Calculated properties

crystal  space group  functional  volume [Å³/atom]  measured
RbNaS  No. 129  r²SCAN+rVV10  27.2  volume 27.78 Å³/atom (diffraction)
Au$_{3}$TlBi$_{2}$  No. 187  r²SCAN  25.9  -
NaZrReH$_{6}$  No. 186  r²SCAN  8.6  -
Sr$_{2}$(O$_{2}$)F$_{2}$  No. 12  r²SCAN  15.0  -
Cd(SCN)$_{2}$  No. 12  r²SCAN  19.9  -
ZrCo$_{2}$Si$_{2}$  No. 139  r²SCAN  13.3  -
SrTeS₂  P4̄2₁m, #113  r²SCAN+rVV10  24.5  -
Pr$_{3}$Ta$_{2}$N$_{6}$  No. 139  r²SCAN  14.9  -